| Compound | Symmetry | Case | Functional | Remark | Result | experimental value |
|---|---|---|---|---|---|---|
| half-Heusler MgCuSn | - | neutral B interstitial (Bᵢ), 24-atom cell | revTPSS | - | N(E) within ~0.4 eV of E_F 0.303 states/eV per atom | - |
| orthorhombic PdGe | - | neutral N interstitial (Nᵢ), 32-atom cell | PBEsol | - | N(E) within ~0.4 eV of E_F 0.282 states/eV per atom | - |
| RuIr | R3̄m, no. 166 | Pt on the Ru site (Pt_Ru), 1 in 16 | PBEsol | - | N(E) within ~0.4 eV of E_F 0.920 states/eV per atom | - |
| FeNbO₄ | Cmmm, no. 65 | under +2% of biaxial strain in the (001) plane ({001} on the underlying tetragonal axes) | PBEsol | not the ground state; doubtful | N(E) within ~0.4 eV of E_F 0.250 states/eV per atom; spin polarization around the Fermi energy -17.84 % | - |
| Fe₂As | P4/nmm, no. 129 | - | r2SCAN | - | N(E) within ~0.4 eV of E_F 0.764 states/eV per atom; spin polarization around the Fermi energy -34.85 %; maximum local spin moment 2.760 μ_B | ordered moment 1.28 μB (for Fe, neutron diffraction) |
| ordered Hf₀.₅Ti₀.₅SSe | P2/m, no. 10 | - | PBE+D3(BJ) | - | N(E) within ~0.4 eV of E_F 0.211 states/eV per atom | - |
| TiNb | Cmmm | neutral Ti-on-Nb antisite, 32-atom cell | PBE | - | N(E) within ~0.4 eV of E_F 1.729 states/eV per atom | - |
| Ba₂FeTaO₆ | P4/mmm, no. 123 | - | r2SCAN | not the ground state | N(E) within ~0.4 eV of E_F 0.136 states/eV per atom; spin polarization around the Fermi energy -65.69 %; maximum local spin moment 4.004 μ_B | - |
| B27 TiSi | - | Nb on the Ti site (Nb_Ti), 25% Nb | r2SCAN | doubtful: the average over energy may be far from the value at the Fermi level itself, and can even change the other way | N(E) within ~0.4 eV of E_F 0.429 states/eV per atom | - |
| Ag₅NiSn₂ | Pmm2, no. 25 | Ge on the Sn site (Ge_Sn) (site 2 of 2), 12.5% Ge | PW91 | - | N(E) within ~0.4 eV of E_F 0.381 states/eV per atom | - |
| InGaScSb3 | I4mm | Hg substituting for In, 1 in 5 | LDA | - | N(E) within ~0.4 eV of E_F 0.475 states/eV per atom | - |
| SnWO₄ | I4₁md, no. 109 | neutral vacant Sn site (Va_Sn), 24-atom cell | PBEsol | - | N(E) within ~0.4 eV of E_F 0.297 states/eV per atom | - |
| CrAl5 | P6322 | Fe substituting for Cr, 1 in 6 | PBE | - | N(E) within ~0.4 eV of E_F 0.329 states/eV per atom | - |
| Sn3Si5Ge4 | P31m | - | PBEsol | - | N(E) within ~0.4 eV of E_F 0.087 states/eV per atom; SnGe₃–SnSi₃ mixing energy (P3m1 endmembers as reference) 14.45 meV atom⁻¹ | - |
| ThPd₂Si₂ | I4/mmm, no. 139 | Pt on the Pd site (Pt_Pd), 1 in 10 | LDA | - | N(E) within ~0.4 eV of E_F 0.488 states/eV per atom | - |
| In₂Ga₄P₃Sb₃ | Pmm2, no. 25 | Mg on the Ga site (Mg_Ga) (next to 4 Sb), 1 in 8 | WC | - | N(E) within ~0.4 eV of E_F 0.114 states/eV per atom | - |
| AgTa₂Sb₃ | P4̄m2, no. 115 | neutral vacant Sb site (Va_Sb) (5-fold site), 24-atom cell | r2SCAN | - | N(E) within ~0.4 eV of E_F 0.567 states/eV per atom | - |
| Nb2Mo2S5Se3 | P3m1 | Sb substituting for Se (site 3 of 3), 16.7% Sb | rev-vdW-DF2 | - | N(E) within ~0.4 eV of E_F 0.376 states/eV per atom | - |
| PdNiAl3 | P3m1 | - | PBE | - | N(E) within ~0.4 eV of E_F 0.257 states/eV per atom | - |
| A15 Mo₃Os | Pm3̄n, no. 223 | Co on the Os site (Co_Os), 1 in 8 | PBEsol | - | N(E) within ~0.4 eV of E_F 0.993 states/eV per atom; spin polarization around the Fermi energy -0.70 %; total spin moment m_s of the cell 0.599 μ_B; maximum local spin moment 0.471 μ_B | - |
| Ru3Ga | P63/mmc | neutral Ga-on-Ru antisite, 24-atom cell | PBEsol | - | N(E) within ~0.4 eV of E_F 1.258 states/eV per atom | - |
| B2 LaHg | - | - | SCAN | doubtful | N(E) within ~0.4 eV of E_F 0.969 states/eV per atom | - |
| TiCrN₂ | P4/mmm, no. 123 | Ni on the Cr site (Ni_Cr), 1 in 8 | PBEsol | - | N(E) within ~0.4 eV of E_F 0.511 states/eV per atom; spin polarization around the Fermi energy 2.55 %; maximum local spin moment 2.325 μ_B | - |
| CuZnSe₂ | R3m, no. 160 | neutral Se-on-Cu antisite defect (Se_Cu), 28-atom cell | PBEsol | - | N(E) within ~0.4 eV of E_F 0.373 states/eV per atom | - |
| NiCuZn₂ | Pmmm, no. 47 | Fe on the Ni site (Fe_Ni), under -2.4% of biaxial strain in the (010) plane ({001} on the underlying tetragonal axes), 1 in 8 | PBEsol | - | N(E) within ~0.4 eV of E_F 0.416 states/eV per atom; spin polarization around the Fermi energy -9.12 %; total spin moment m_s of the cell 2.105 μ_B; maximum local spin moment 2.364 μ_B | - |
| ordered HfTe₀.₅Se₁.₅ | P3m1, no. 156 | - | LDA | - | N(E) within ~0.4 eV of E_F 0.198 states/eV per atom | - |
| TiGeSi | C2/c, no. 15 | neutral vacant Ti site (Va_Ti), 36-atom cell | PBE | - | N(E) within ~0.4 eV of E_F 0.437 states/eV per atom | - |
| ordered Hf₀.₇₅Ti₀.₂₅C | Pmmm, no. 47 | W on the Ti site (W_Ti), 1 in 4 | SCAN | - | N(E) within ~0.4 eV of E_F 0.176 states/eV per atom | - |
| Si₂C | C222₁, no. 20 | - | BLYP | - | N(E) within ~0.4 eV of E_F 0.052 states/eV per atom | - |
| GeCSn₁₄ | F4̄3m, no. 216 | - | rSCAN | - | N(E) within ~0.4 eV of E_F 0.216 states/eV per atom | - |
| ordered BiTa₀.₅Nb₁.₅Ge₂Sb | I4mm, no. 107 | - | r2SCAN | - | N(E) within ~0.4 eV of E_F 0.263 states/eV per atom | - |
| La3Ag4Sn4 | C2/m | Y substituting for La (6-fold site), 1 in 9 | PBEsol | - | N(E) within ~0.4 eV of E_F 0.295 states/eV per atom | - |